EAM (force field) predicts that tetragonal Ti3Co2Cu2 (I4/mmm, No. 139) has a mean atomic volume of 14.0 Å³/atom.
r2SCAN+D3(BJ) predicts that CH4N2Se (Pmc21) (at 1 GPa) has a mean atomic volume of 10.7 Å³/atom.
HSE06+D3(BJ) gives triclinic C32H30O8S2 (P-1, No. 2) (remark: doubtful: the result may have an error that comes from the set-up or the analysis) an electron effective mass m* of 3.90 m₀.
HSE06 predicts that monoclinic strontium pyroantimonate (C2/m, No. 12) has a computed energy gap of 4.19 eV. Experiment gives Sr2Sb2O7 (orthorhombic, Imma) a band gap of 4.3 eV (powder, UV-vis diffuse reflectance).
PBEsol gives tetragonal Y2ZnAl (P4/mmm, No. 123) a density of states within about 0.2 eV of the Fermi energy of 0.605 states/eV per atom, a Fermi velocity averaged over the Fermi surface of 3.360 10⁵ m/s, a Voigt–Reuss–Hill shear modulus of 41.09 GPa, a Young's modulus E in the Hill approximation of 102.5 GPa, a C11 of 97.04 GPa and a C12 of 49.19 GPa.
PBEsol gives Cs2PdHg2Cl8 (C2/m) (remark: doubtful) a harmonic mean of the directional hole effective masses of 3.056 m₀.
rev-vdW-DF2 predicts that AgGaCl4 (P-1) has a ΔEf of -1.03 eV per atom.
HSE06 predicts that TiIr2Al (Fm-3m) has a mean atomic volume of 14.2 Å³/atom.